Calculated properties

## Cd₆Yb [#197]
DFT-PBE results
length of lattice vector a: 15.815 Å
experiment: a = 15.638 Å (diffraction)

## Mg₇Si₄O₁₆H₂ [#5]
r²SCAN+rVV10 results
length of lattice vector a: 10.162 Å
b-axis lattice constant: 11.569 Å
cell parameter along the c axis: 5.656 Å
lattice angle β: 126.41 degrees

## T′-phase neodymium copper oxide
r²SCAN+rVV10 results
length of lattice vector a: 3.938 Å
cell parameter along the c axis: 12.207 Å
experiment: a = 3.944 Å (tetragonal)

## PbFCl-type barium fluoride chloride
RPBE results
length of lattice vector a: 4.521 Å
cell parameter along the c axis: 7.495 Å
experiment: a = 4.394, c = 7.225 Å (diffraction)

## filled skutterudite Fe₄CeP₁₂
rVV10 results
length of lattice vector a: 7.877 Å
experiment: a = 7.791 Å (single crystal, 300 K, synchrotron X-ray azimuthal scan)

## Ni3Sn-type lanthanum trialuminide [#194]
PBE+D3 results
length of lattice vector a: 6.592 Å
cell parameter along the c axis: 4.570 Å
experiment: a = 6.667, c = 4.616 Å (hexagonal, precipitate in Ti alloy)

## rutile-type osmium(IV) oxide
optB86b-vdW results
length of lattice vector a: 4.479 Å
cell parameter along the c axis: 3.208 Å
experiment: a = 4.51, c = 3.19 Å (tetragonal)

## ZnGdCsTe₃ [#63]
vdW-DF-cx results
length of lattice vector a: 4.381 Å
b-axis lattice constant: 16.630 Å
cell parameter along the c axis: 11.621 Å
experiment: a = 4.416, b = 16.715, c = 11.699 Å (153 K, X-ray diffraction, on the paper's own axes)